With DFT-LDA, we obtain for SrAu$_{5}$ (P6/mmm) (-1.5% uniaxial strain along [0001]) (remark: without LO-TO splitting) a top optical phonon of 207 cm-1.
Calculations on Ba$_{2}$ZrS$_{4}$ (I4/mmm) (+1% biaxial strain in the (001) plane, other dimensions held) with PET-OMAD-S (machine-learned potential) (remark: without LO-TO splitting) yield a top optical phonon of 343 cm-1.
Calculations on TaTiAl6 (C2/m) with PET-MAD-S 1.6 (machine-learned potential) (remark: without LO-TO splitting) yield a top optical phonon of 352 cm-1.
With SevenNet-0+D3(BJ) (machine-learned potential), we obtain for MgCd2ZnS4 (P3m1) (remark: without LO-TO splitting) a top optical phonon of 346 cm-1.
Calculations on La$_{2}$Sn (P6$_{3}$/mmc) with DFT (PBE) (remark: without LO-TO splitting) yield a top optical phonon of 128 cm-1.
Calculations on CaAl$_{2}$ZrO$_{6}$ (R32) with rigid-ion Morse (force field) (remark: without LO-TO splitting) yield a top optical phonon of 931 cm-1.
Calculations on CaMgNH (I4$_{1}$md) with PBE+D3(BJ) (remark: without LO-TO splitting) yield a top optical phonon of 1098 cm-1.
Calculations on KLiSO4 (P63) with DFT (PBE) (remark: without LO-TO splitting) yield a top optical phonon of 1129 cm-1.
Calculations on CoCuIr4O8 (F-43m) with MACE-MPA-0 (machine-learned potential) (remark: without LO-TO splitting) yield a top optical phonon of 483 cm-1.
With PET-MAD-S 1.6 (machine-learned potential), we obtain for In$_{3}$As$_{2}$Sb (P2/m) (remark: without LO-TO splitting) a top optical phonon of 162 cm-1.
Calculations on Ge3Si (P-4m2) (+2% uniaxial strain along [001], other dimensions held) with DFT (PBEsol) (remark: without LO-TO splitting) yield a top optical phonon of 388 cm-1.
Calculations on niccolite (nickel arsenide) with MACE-MPA-0 (machine-learned potential) (remark: without LO-TO splitting) yield a top optical phonon of 276 cm-1.
With PET-OMat-S (machine-learned potential), we obtain for RhCo$_{2}$Ni (P4/mmm) (remark: without LO-TO splitting) a top optical phonon of 238 cm-1.
Calculations on ZrSnS4 (Imma) with MACE-MPA-0 (machine-learned potential) (remark: without LO-TO splitting) yield a top optical phonon of 314 cm-1.
With PET-MAD-S 1.6 (machine-learned potential), we obtain for LiCdPdSn (F$\bar{4}$3m) (remark: without LO-TO splitting) a top optical phonon of 310 cm-1.
With MACE-MPA-0 (machine-learned potential), we obtain for WRuIrCo (Pmmm) (-0.75% uniaxial strain along [100]) (remark: without LO-TO splitting) a top optical phonon of 205 cm-1.
With DFT (PBEsol), we obtain for AgCu$_{2}$Bi (F$\bar{4}$3m) (on the lattice of AgCu2Sn) (remark: without LO-TO splitting) a top optical phonon of 158 cm-1.
With DFT (PBEsol), we obtain for ordered Sn$_{0.5}$Si$_{0.5}$O$_{2}$ (I$\bar{4}$) (-0.5% biaxial strain in the (110) plane) (remark: without LO-TO splitting) a top optical phonon of 940 cm-1.
Calculations on ordered TaSi$_{0.5}$Ge$_{0.5}$ (Pmm2) with r2SCAN meta-GGA (remark: without LO-TO splitting) yield a top optical phonon of 372 cm-1.
With PET-MAD-S 1.6 (machine-learned potential), we obtain for WPtS$_{2}$Te$_{2}$ (Cm) (remark: without LO-TO splitting) a top optical phonon of 395 cm-1.
Calculations on CuAu-ordered Ga2SbAs (P-4m2) (+2.25% biaxial strain in the (100) plane, other dimensions held) with PW91 (remark: without LO-TO splitting) yield a top optical phonon of 222 cm-1.
Calculations on ordered AlTe$_{0.5}$Se$_{0.5}$ (R3m) with PBE+D3(BJ) (remark: without LO-TO splitting) yield a top optical phonon of 446 cm-1.
Calculations on ordered ZnS$_{0.5}$Se$_{0.5}$ (P$\bar{4}$m2) (+2.4% biaxial strain in the (110) plane, other dimensions held) with PET-OMat-S+D3(BJ) (machine-learned potential) (remark: without LO-TO splitting) yield a top optical phonon of 268 cm-1.
Calculations on hexagonal tungsten mononitride (P$\bar{6}$m2) (+3% biaxial strain in the (0001) plane, other dimensions held) with DFT (PBE) (remark: without LO-TO splitting) yield a top optical phonon of 407 cm-1.
With PET-OMat-S (machine-learned potential), we obtain for HfMo2WN2 (P4mm) (remark: without LO-TO splitting) a top optical phonon of 622 cm-1.
Calculations on Ba2NaRuO6 (Fm-3m) with SevenNet-0 (machine-learned potential) (remark: without LO-TO splitting) yield a top optical phonon of 688 cm-1.
With rev-vdW-DF2, we obtain for rhombohedral graphite (carbon) (remark: without LO-TO splitting) a top optical phonon of 1553 cm-1. In the lab, C (diamond, Fd-3m) shows a highest zone-centre phonon of 1332 cm⁻¹ (single crystal, Raman).
Calculations on Na6Cl5Br (Cmmm) (-1% biaxial strain in the (010) plane) with DFT (PBE) (remark: without LO-TO splitting) yield a top optical phonon of 206 cm-1.
With PET-OMat-S (machine-learned potential), we obtain for ordered Zr$_{0.25}$Hf$_{0.75}$N (Cmmm) (remark: without LO-TO splitting) a top optical phonon of 515 cm-1.
Calculations on SiGe (P-6m2) (+1.6% biaxial strain in the (10-10) plane) with CHGNet 0.3.0 (machine-learned potential) (remark: without LO-TO splitting) yield a top optical phonon of 346 cm-1. When Si0.5Ge0.5 (diamond-type random alloy, Fd-3m) is measured, the highest zone-centre phonon is 490 cm⁻¹ (film, 300 K, Raman scattering).
With r2SCAN+D3(BJ), we obtain for BiSbSe$_{2}$Te (R3m) (remark: without LO-TO splitting) a top optical phonon of 187 cm-1. In the lab, it shows a highest zone-centre phonon of 186.6 cm⁻¹ (5 K, polarised Raman scattering).
Calculations on Hf$_{2}$NbCN$_{2}$ (I4mm) with MACE-MPA-0 (machine-learned potential) (remark: without LO-TO splitting) yield a top optical phonon of 537 cm-1.